Calculated properties

formula  space group  system  functional  remark  result  experiment
ZrIrSi  Pnma  -  r²SCAN  -  density 10.75 g/cm³; mean distance to the nearest neighbour 2.566 Å; lattice constant a 6.568 Å; lattice constant b 3.962 Å; lattice constant c 7.395 Å; mean distance from the Zr site to its 15 nearest neighbours 3.043 Å  a = 6.557, b = 3.942, c = 7.413 Å (orthorhombic Co2Si-type, Pnma setting, powder X-ray diffraction, on the paper's own axes)
YbZn2P2  P-3m1  -  MACE-MPA-0 (machine-learned potential)  -  elastic constant C44 38.28 GPa; Poisson's ratio (Hill average) 0.268; longitudinal speed of sound in a polycrystal 4.606 km/s; transverse speed of sound in a polycrystal 2.592 km/s; elastic Debye temperature 322.0 K  -
MnCo2PdNi4  Pmmm  -  MACE-MPA-0 (machine-learned potential)  -  volume 11.8 Å³/atom  -
ScMnC2  P4/nmm  -  HSE06  doubtful  lowest optical phonon at the zone centre (negative if imaginary) 83.37 cm⁻¹  -
CuNCO  Pm  -  rev-vdW-DF2  -  hole mass (harmonic mean over directions) 1.311 m_e; shear modulus (Hill average) 14.73 GPa; Young's modulus (Hill average) 38.78 GPa; median energy of the optical transitions 3.838 eV; Poisson's ratio (Hill average) 0.316  -
In2CrO6  I-42m  lattice parameters set to In2MoO6 values  PBEsol  -  bulk modulus 112 GPa  -
C2H8Cl2N4S2Zn  P-1  -  MACE-MPA-0+D3(BJ) (machine-learned potential)  -  volume 13.3 Å³/atom  -
Ca2Cu2ZnO2S2  I4/mmm  -1.5% biaxial strain parallel to (100)  r²SCAN  -  electron effective mass 0.27 m_e  -
Rb2MgCdF6  Fm-3m  +1% biaxial strain parallel to (001)  r²SCAN  doubtful: two programs disagree under PBEsol  hole mass (harmonic mean over directions) 9.078 m_e  -
BaCaTiSe4  P2_1/m  -  PBEsol  doubtful  hole mass (harmonic mean over directions) 1.036 m_e  -
Nb6Ga2C  I4/mmm  -  PET-OMat-S (machine-learned potential)  -  elastic constant C44 67.12 GPa; Poisson's ratio (Hill average) 0.361; longitudinal speed of sound in a polycrystal 5.520 km/s; transverse speed of sound in a polycrystal 2.576 km/s; elastic Debye temperature 338.4 K  -
trimanganese silicide  Pm-3n  4 GPa  OFR2  -  magnetic moment 0.53 μB/atom  -